DFT results

Formula  Space group  Case  experimental value  Theory  Result
InGa3As2Sb2  Pm, no. 6  -2% biaxial strain in the (001) plane  -  GGA-PBEsol  lattice constant a 6.807 Å; lattice constant b 4.147 Å; lattice constant c 7.422 Å; density 5.684 g/cm³; mean distance to the nearest neighbour 2.504 Å; shortest distance from Sb to its first shell of neighbours 2.597 Å
EuNiAs  P6_3/mmc, no. 194  -  -  PBE+U  lattice constant a 4.072 Å; lattice constant c 17.75 Å
Hf4TiSe10  -  sheet  -  GGA-PBEsol  lattice constant a 3.667 Å; lattice constant b 31.72 Å; mean distance to the nearest neighbour 2.616 Å; height between the outermost atoms 3.203 Å
RuW2NbO8  Cmmm, no. 65  at 9 GPa  -  GGA-PBEsol  lattice constant a 6.803 Å; lattice constant b 6.844 Å; lattice constant c 5.518 Å; density 8.914 g/cm³; mean distance to the nearest neighbour 1.952 Å; shortest distance from Ru to its first shell of neighbours 1.921 Å
SnSiC2  P6_3mc, no. 186  -  -  GGA-PBE  lattice constant a 3.342 Å; lattice constant c 11.04 Å; density 5.311 g/cm³; mean distance to the nearest neighbour 1.966 Å; shortest distance from Si to its first shell of neighbours 1.868 Å; longest distance from Si to its first shell of neighbours 2.014 Å
TiNi15Al4  P4/mmm, no. 123  +1.5% biaxial strain in the (110) plane  -  GGA-PBEsol  lattice constant a 3.540 Å; lattice constant c 17.82 Å; density 7.704 g/cm³; mean distance to the nearest neighbour 2.472 Å; shortest distance from Al to its first shell of neighbours 2.472 Å; longest distance from Al to its first shell of neighbours 2.535 Å
Y3TlZnP4  P-43m, no. 215  -1.6% uniaxial strain along [111]  -  GGA-PBE  lattice constant a 6.474 Å; density 4.044 g/cm³; mean distance to the nearest neighbour 2.634 Å; shortest distance from Zn to its first shell of neighbours 2.495 Å; longest distance from Zn to its first shell of neighbours 2.500 Å; mean transverse strain 0.668 %
Fe20In3C6  Fm-3m, no. 225  -  -  GGA-PBE  lattice constant a 10.71 Å
V4CN3  P3m1, no. 156  at 3 GPa  -  r²SCAN  lattice constant a 3.020 Å; lattice constant c 10.81 Å; density 5.016 g/cm³; mean distance to the nearest neighbour 1.877 Å; shortest distance from C to its first shell of neighbours 1.898 Å; longest distance from C to its first shell of neighbours 1.924 Å
PtNi2  I4/mmm, no. 139  -  -  DFT-LDA  lattice constant a 2.633 Å; lattice constant c 10.20 Å; density 14.68 g/cm³; mean distance to the nearest neighbour 2.463 Å
MnPtGe  P6_3/mmc, no. 194  no spin  -  GGA-PBE  lattice constant a 4.278 Å; lattice constant c 5.312 Å; density 12.73 g/cm³; mean distance to the nearest neighbour 2.532 Å
Pb6S3SeTe2  C2/m, no. 12  -1% biaxial strain in the (100) plane  -  GGA-PBE  lattice constant a 14.67 Å; lattice constant b 4.358 Å; lattice constant c 12.34 Å; density 7.765 g/cm³; mean distance to the nearest neighbour 3.034 Å; shortest distance from Se to its first shell of neighbours 3.101 Å
InBAs2  P-4m2, no. 115  +4.5% biaxial strain in the (001) plane  -  GGA-PBE  lattice constant a 3.954 Å; lattice constant c 5.640 Å; density 5.188 g/cm³; mean distance to the nearest neighbour 2.351 Å; shortest distance from In to its first shell of neighbours 2.624 Å; longest distance from In to its first shell of neighbours 2.624 Å
Ag5CuSn2  Pmm2, no. 25  -2.4% uniaxial strain along [100]  -  GGA-PBE  lattice constant a 4.669 Å; lattice constant b 5.952 Å; lattice constant c 5.360 Å; density 9.368 g/cm³; mean distance to the nearest neighbour 2.898 Å; shortest distance from Sn to its first shell of neighbours 2.896 Å
PdHg2Zn  Pmm2, no. 25  +3% biaxial strain in the (001) plane  -  GGA-PBEsol  lattice constant a 3.178 Å; lattice constant b 4.628 Å; lattice constant c 4.791 Å; density 13.50 g/cm³; mean distance to the nearest neighbour 2.789 Å; shortest distance from Hg to its first shell of neighbours 2.781 Å
GeSiO4  C2, no. 5  +0.8% biaxial strain in the (001) plane  -  GGA-PBEsol  lattice constant a 5.025 Å; lattice constant b 8.985 Å; lattice constant c 8.440 Å; density 2.872 g/cm³; mean distance to the nearest neighbour 1.650 Å; shortest distance from Ge to its first shell of neighbours 1.726 Å
V4InC3  P63/mmc  +1.5% biaxial strain in the (0001) plane  -  GGA-PBE  lattice constant a 3.005 Å; lattice constant c 23.21 Å; density 6.487 g/cm³; mean distance to the nearest neighbour 2.165 Å; shortest distance from V to its first shell of neighbours 2.010 Å; longest distance from V to its first shell of neighbours 2.118 Å
Hf2SSe2Te  P3m1, no. 156  -  -  PBE+D3(BJ)  lattice constant a 3.710 Å; lattice constant c 12.34 Å; density 7.612 g/cm³; mean distance to the nearest neighbour 2.658 Å; shortest distance from Hf to its first shell of neighbours 2.551 Å; longest distance from Hf to its first shell of neighbours 2.875 Å
Fe3TlTe3  P6_3/m, no. 176  -  a = 9.35, c = 4.223 Å (diffraction)  GGA-PBEsol  lattice constant a 9.190 Å; lattice constant c 4.147 Å; density 8.264 g/cm³; mean distance to the nearest neighbour 2.671 Å
FeCo3  Pm-3m  -  -  GGA-PBEsol  lattice constant a 3.484 Å; density 9.135 g/cm³; mean distance to the nearest neighbour 2.464 Å
Cd2ZnS2Se  Imm2, no. 44  -  -  GGA-PBEsol  lattice constant a 4.069 Å; lattice constant b 12.16 Å; lattice constant c 5.795 Å; density 5.019 g/cm³; mean distance to the nearest neighbour 2.410 Å
Hf5C4N  R-3m, no. 166  +2.4% biaxial strain in the (0001) plane  -  r²SCAN  lattice constant a 3.342 Å; lattice constant c 39.44 Å; density 12.46 g/cm³; mean distance to the nearest neighbour 2.304 Å; shortest distance from N to its first shell of neighbours 2.358 Å; longest distance from N to its first shell of neighbours 2.358 Å
HfTi7Si8  Pmmm  -1.6% uniaxial strain along [010]  -  GGA-PBEsol  lattice constant a 3.664 Å; lattice constant b 7.492 Å; lattice constant c 8.414 Å; density 5.308 g/cm³; mean distance to the nearest neighbour 2.610 Å; shortest distance from Si to its first shell of neighbours 2.572 Å
Mo9PtNiCu  P4mm, no. 99  +2.4% biaxial strain in the (001) plane  -  GGA-PBEsol  lattice constant a 3.968 Å; lattice constant c 11.17 Å; density 11.16 g/cm³; mean distance to the nearest neighbour 2.702 Å; shortest distance from Cu to its first shell of neighbours 2.701 Å; longest distance from Cu to its first shell of neighbours 2.805 Å
Li2TaNbO6  R-3, no. 148  at 8 GPa  -  GGA-PBE  lattice constant a 5.111 Å; lattice constant c 13.68 Å; density 6.179 g/cm³; mean distance to the nearest neighbour 1.942 Å; shortest distance from O to its first shell of neighbours 1.932 Å; longest distance from O to its first shell of neighbours 1.981 Å
LaSbRu2O6  R3, no. 146  -  -  GGA-PBE  lattice constant a 5.720 Å; lattice constant c 13.15 Å; density 7.472 g/cm³; mean distance to the nearest neighbour 2.107 Å
theta-CuGa2  -  -2.25% biaxial strain in the (001) plane  unstrained CuGa2 (tetragonal, P4/mmm): a = 2.83, c = 5.84 Å (3-atom cell)  GGA-PBEsol  lattice constant a 2.746 Å; lattice constant c 5.814 Å; density 7.691 g/cm³; mean distance to the nearest neighbour 2.504 Å; shortest distance from Ga to its first shell of neighbours 2.476 Å; longest distance from Ga to its first shell of neighbours 2.746 Å
Sc2InGaN4  P2_1/m, no. 11  -1.6% biaxial strain in the (001) plane  -  GGA-PBEsol  lattice constant a 5.362 Å; lattice constant b 3.102 Å; lattice constant c 10.54 Å; density 6.334 g/cm³; mean distance to the nearest neighbour 2.176 Å; shortest distance from In to its first shell of neighbours 2.256 Å
FePtNi6  P4/mmm, no. 123  -  -  GGA-PBE  lattice constant a 3.606 Å; lattice constant c 7.174 Å; density 10.74 g/cm³; mean distance to the nearest neighbour 2.504 Å; shortest distance from Fe to its first shell of neighbours 2.489 Å; longest distance from Fe to its first shell of neighbours 2.550 Å
Ti3VO6  Cmmm, no. 65  -  -  PBE+U  lattice constant a 7.213 Å; lattice constant b 10.08 Å; lattice constant c 3.095 Å
In2AlGaO6  Cm, no. 8  -4.5% biaxial strain in the (100) plane  -  GGA-PBEsol  lattice constant a 13.40 Å; lattice constant b 3.053 Å; lattice constant c 5.693 Å; density 6.085 g/cm³; mean distance to the nearest neighbour 1.850 Å; shortest distance from O to its first shell of neighbours 1.747 Å
BiNbSe4  P2/m, no. 10  -  -  PBE+D3(BJ)  lattice constant a 5.759 Å; lattice constant b 3.722 Å; lattice constant c 6.952 Å; density 6.889 g/cm³; mean distance to the nearest neighbour 2.643 Å; β of the conventional cell 92.38 °